First-principles data

Cu$_{2}$Al$_{2}$SeS$_{3}$ (C2) / r2SCAN / mean atomic volume 19.1 Å3/atom
K$_{2}$CuBr$_{3}$ (potassium copper bromide) (Pnma) / HSE06 / magnetic moment 0.00 μ_B/atom
Au (Fm-3m) / revTPSS / mean atomic volume 17.0 Å3/atom [experiment: volume 16.96 Å³/atom (diffraction)]
ordered Ti$_{2}$Ga$_{0.5}$Al$_{2.5}$ (P4/m), spin-orbit: if heavy / isotropic Eliashberg theory in r2SCAN / superconducting critical temperature T$_{c}$ from the isotropic Eliashberg equations 0.0 K
zavaritskite (BiOF) (P4/nmm) / r2SCAN with independent particles and HSE06's gap / Abbe number 29.3 / variation of the optical absorption onset with polarisation 0.89 eV / IPA optical dielectric constant 4.52 / theoretical maximum solar cell efficiency for a film 500 nm thick 0.0 % / optical absorption coefficient α at 589 nm 0.00 per μm
Li$_{2}$Pd$_{2}$Ge (lithium palladium germanide) (R$\bar{3}$m) / r2SCAN / magnetic moment 0.00 μ_B/atom
Ca2Pd6As5 (I4/mmm) / r2SCAN / magnetic moment 0.00 μ_B/atom
Cu$_{2}$HgSiSe$_{3}$S (Cm) / r2SCAN / K$_{0}$ 69 GPa
La$_{2}$GeSi$_{2}$ (Cmcm) / r2SCAN, from the optical spectrum / Drude plasma energy ħω_p 3.36 eV
Mg$_{3}$Fe$_{4}$V$_{6}$O$_{24}$ (magnesium iron vanadium oxide) (P$\bar{1}$) / r2SCAN+U / maximum on-site magnetic moment 3.96 Bohr magnetons / magnetisation μ$_{0M}$ 0.00 T / FM stabilisation energy against the most favourable competing order -12 meV per magnetic atom
Sc$_{5}$SiTe$_{4}$ (I4/m) / r2SCAN (remark: the magnetic order is undecided) / magnetic moment 0.07 μ_B/atom
Sr$_{3}$Ta$_{5}$O$_{15}$ (strontium tantalum oxide) (P4/mbm) / r2SCAN / mean atomic volume 13.3 Å3/atom
Mg$_{2}$Ge$_{2}$AsP$_{3}$ (C2) / r2SCAN+rVV10 / crystallographic density D$_{x}$ 3.34 g cm⁻³ / decomposition energy (negative if stable) 14 meV per atom / energy of cohesion 3.56 eV/atom
Cr4SnSe8 (F-43m) / Boltzmann equation in r2SCAN (remark: without scattering by electrons or spins; metallic, and in good metals electrons carry most of the heat; the lattice part leaves out scattering by electrons, so may be too high) / κ$_{ph}$ anisotropy ratio (max/min, 300 K, r2SCAN-BTE) 1.00 / lowest directional κ$_{L}$ at 300 K (r2SCAN, phonon BTE) 6.98 W/(m K) / κ$_{l}$,avg at T = 300 K (r²SCAN) 6.98 W/(m K)
PbSc$_{2}$S$_{4}$ (lead scandium sulfide) (Pnma) / r2SCAN / shear modulus G 37 GPa / Young's modulus of elasticity 96 GPa
Ca$_{3}$InO (calcium indium oxide) (Pm$\bar{3}$m) / r2SCAN / shear modulus G 30 GPa / Young's modulus of elasticity 76 GPa
Y$_{2}$CH$_{2}$ (P$\bar{3}$m1) / optB86b-vdW / magnetic moment 0.00 μ_B/atom
RaAl(BO3)F2 (P-62c) / r2SCAN / mean atomic volume 12.8 Å3/atom
CuHg2AlS4 (I-4), temperature: 300, mass of: Hg, mass: 65.0 / Boltzmann equation in r2SCAN, with Hg's mass set to 65 / r2SCAN Boltzmann-transport lattice thermal conductivity κ$_{lat}$ at 300 K, averaged over x, y and z, with the mass of one element artificially changed 1.72 W/(m K) / lattice thermal conductivity along the most conductive direction at 300 K (BTE, r2SCAN, atomic mass of one element changed) 1.87 W/(m K) / lattice thermal conductivity along the least conductive direction at 300 K (BTE, r2SCAN, one element's atomic mass modified) 1.64 W/(m K) / κ$_{lat}$ anisotropy ratio (max/min) at 300 K from the r2SCAN phonon BTE with mass substitution on a single element 1.14 / κ$_{lat}$ (avg., isotopically pure, 300 K, r2SCAN-BTE, mass of one element modified) 1.72 W/(m K) / average frequency-normalised phonon broadening at 300 K from Boltzmann transport in r2SCAN with a modified mass for one element 5.19 %
Mn2OF3 (Imma) / r2SCAN+U / phonon mean free path at 50% cumulative lattice thermal conductivity at 300 K (BTE, r2SCAN+U) 10.0 nm / four-phonon contribution to the total scattering rate of heat-carrying phonons at 300 K (BTE, r2SCAN+U) 10.5 %
Tc$_{2}$N (technetium nitride) (P6$_{3}$/mmc), (0001) facet / PBEsol / E$_{vac}$ − E$_{F}$ 5.78 eV
Ag$_{3}$VO$_{4}$ (silver vanadium oxide) (C2/c) / HSE06 / calculated bandgap energy 2.04 eV
cubic TiAl$_{3}$, (111) facet / r2SCAN / E$_{vac}$ − E$_{F}$ 4.42 eV
Sc$_{2}$W$_{3}$O$_{12}$ (scandium tungsten oxide) (Pbcn) / r2SCAN with independent particles and HSE06's gap / Abbe number 33.7 / variation of the optical absorption onset with polarisation 0.04 eV / IPA optical dielectric constant 3.17 / theoretical maximum solar cell efficiency for a film 500 nm thick 0.0 % / optical absorption coefficient α at 589 nm 0.00 per μm